In experiments on C24H16S2 (P21/c) at ambient pressure, the volume is 10.14 Å³/atom (293 K, diffraction). HSE06+D3 predicts that C24H16S2 (P21/c, No. 14) (under 1 GPa pressure) has a cell volume per atom of 9.2 Å3/atom.
DFT (r2SCAN) gives AgV3 (Pm-3m, No. 221) (under 7.5 GPa pressure) a cell volume per atom of 13.8 Å3/atom.
PET-OMat-S (machine-learned potential) gives Cu2ZnGeS3Te (P1) (P1 order with 42% unlike pairs) a cell volume per atom of 21.1 Å3/atom.
DFT (r2SCAN) gives ordered MgSb0.5As1.5 (Cmc21, No. 36) a cell volume per atom of 27.6 Å3/atom.
Measurements on C6H3F3 (C2/c) find a volume of 11.65 Å³/atom (233 K, diffraction). rVV10 predicts that C6H3F3 (C2/c) has a cell volume per atom of 10.7 Å3/atom.
DFT (PBEsol) predicts that AlMn3B4 (Pmmm, No. 47) (biaxial ε∥ = -1%, (001) plane) has a cell volume per atom of 8.2 Å3/atom.
MACE-MPA-0 (machine-learned potential) predicts that CoMoW2 (R-3m, No. 166) has a cell volume per atom of 14.9 Å3/atom.
PET-OMat-S (machine-learned potential) gives SnGe12Pb3 (Pm, No. 6) a cell volume per atom of 28.1 Å3/atom.